Simulation summary

Crystal; Symmetry; System; Method; Remark; Result; expt.
PbSiGe2; P-4m2; +2.4% uniaxial strain along [100], other dimensions held; DFT (PBEsol); doubtful; mean density of states in a window of roughly ±0.2 eV centred on E_F 0.105 states/eV per atom; -
PbCo4Fe2Si; #166; biaxial ε_∥ = +1%, (0001) plane; RPBE; -; total magnetic moment per atom 1.2 μB/atom; -
Ba2H6CoO6; P21/c; -; hybrid DFT (HSE06); -; maximum site-projected spin moment 2.590 μB; -
CuSe (copper(II) selenide); #129; under uniaxial strain of -0.8% in the [110] direction; PBE+D3(BJ); -; mean transverse strain ε_trans 0.263 %; -
Al9Nb3Ti4; #123; biaxial ε_∥ = -3%, (001) plane; DFT (PBEsol); doubtful; energy relative to the unstrained structure 22.04 meV/atom; -
Ta3Zr2C5; #166; -; DFT (PBEsol); -; mean atomic volume 12 Å3/atom; -
ReTiNb2; #10; biaxial ε_∥ = +2.4%, (001) plane; DFT (PBE); -; mean atomic volume 17 Å3/atom; -
CoCuGeSi; Pm; -; DFT (PBEsol); -; mean atomic volume 13 Å3/atom; -
1T-tantalum diselenide; #164; biaxial ε_∥ = -1%, (0001) plane; optB88-vdW; -; mean atomic volume 22 Å3/atom; unstrained TaSe2 (P63/mmc): volume = 21.75 Å³/atom (diffraction)
InGaZnO4; R3m; +1.2% biaxial strain in the (0001) plane; DFT (PBEsol); -; mean atomic volume 12 Å3/atom; -
VS2; P-3m1; +3.6% biaxial strain in the (0001) plane, other dimensions held; DFT (LDA); -; lowest zone-center optical phonon frequency (negative if imaginary) 221.0 cm⁻¹; -
ThC; Fm-3m; on the lattice of ThN; rVV10; without LO-TO splitting; top zone-centre optical mode 277 cm⁻¹; -
AlGaNSb; #160; -; r2SCAN+rVV10; -; heat of formation -0.2 eV per atom; -
Ba2TiPbO6; Fm-3m; -; DFT (PBEsol); -; "D_calc 7.383 g cm⁻³; average nearest-neighbor distance 2.175 Å; unit-cell parameter a 8.257 Å; mean Pb-site bond distance (CN = 6) 2.165 Å"; -
Al2GaPAs2; #156; under uniaxial strain of -1.5% in the [0001] direction; PET-MAD-S 1.6 (machine-learned potential); -; "energy relative to the unstrained structure 2.144 meV/atom; uniaxial stress σ (positive in tension) -2.046 GPa"; -
B2 FeCo; #221; -; r2SCAN+rVV10; doubtful: the cells may differ in a second way, such as a distortion that only some of them made, so their differences needn't come from the stated change; total magnetic moment per atom 2.4 μB/atom; saturation moment per atom = 2.35 μB (CsCl type (B2), atomically ordered)
CdCsF2I; #47; biaxial ε_∥ = -1%, (001) plane; PET-OMat-S (machine-learned potential); -; "energy relative to the unstrained structure 0.998 meV/atom; average in-plane stress (tensile positive) -0.586 GPa"; -
ordered Sn0.5GeSi1.5N4; #6; -; MACE-MPA-0 (machine-learned potential); -; mean atomic volume 12 Å3/atom; -
InLiNa2F6; #225; -; DFT (LDA); -; calculated direct gap E_g,dir 4.797 eV; -
LiH; Fm-3m; -; optB88-vdW; -; mean atomic volume 8 Å3/atom; volume = 8.16 Å³/atom (diffraction)
ordered Zr0.5Ti0.5Si2; #22; biaxial ε_∥ = -0.8%, (010) plane; DFT (PBEsol); -; calculated band gap E_g 0.0 eV; -
wurtzite tin carbide; #186; -; DFT (PBE); -; mean atomic volume 16 Å3/atom; -
Sn4Ge3Si5; #8; under 6 GPa; DFT (PBEsol); -; "unit-cell parameter a 9.820 Å; lattice constant b 4.060 Å; unit-cell edge length c 15.51 Å; D_calc 4.715 g cm⁻³; average nearest-neighbor distance 2.405 Å; min. Si–1NN distance 2.346 Å"; -
wurtzite gallium phosphide; #186; -; PW91; -; hole effective mass (harmonic mean over directions) 0.264 m_0; GaP (zincblende, F-43m): hole mass = 0.5 m_e (300 K)